[DFT-PBEsol] NaSrTa2O6 (Cmmm, no. 65): volume = 12.5 Å³ per atom
[DFT (LDA)] PbSiGe2 (P-4m2, no. 115), -0.5% biaxial strain in the (001) plane: volume = 24.4 Å³ per atom
[DFT-PBE] zinc silicon nitride (R3m, no. 160), -2.4% biaxial strain in the (0001) plane: volume = 10.4 Å³ per atom
[DFT-PBE] Sn2GeSi (P-4m2, no. 115), -0.5% uniaxial strain along [110]: volume = 28.9 Å³ per atom
[PET-OMAD-S (machine-learned potential)] LiCuBr2 (Pmn21): volume = 23.0 Å³ per atom
[PET-MAD-S 1.6+D3(BJ) (machine-learned potential)] AlN (Fm-3m): volume = 8.1 Å³ per atom [measured: AlN (P63mc): volume = 10.43 Å³/atom (diffraction)]
[MACE-MPA-0 (machine-learned potential)] Sr2HfSnO6 (Fm-3m, no. 225), at 6 GPa: volume = 13.4 Å³ per atom
[PET-OMat-S (machine-learned potential)] bcc iron (Im-3m, no. 229), started as Fmmm: volume = 11.4 Å³ per atom [measured: volume = 11.78 Å³/atom (diffraction)]
[DFT-r2SCAN] cobalt monogermanide (Pm-3m, no. 221): volume = 12.2 Å³ per atom
[rSCAN] HfZrSe4 (I-4m2, no. 119): volume = 26.7 Å³ per atom
[SevenNet-l3i5 (machine-learned potential)] Nb2CN (Pmm2, no. 25): volume = 11.5 Å³ per atom
[PET-MAD-S 1.6 (machine-learned potential)] NaAuS2 (I41/amd, no. 141): volume = 19.7 Å³ per atom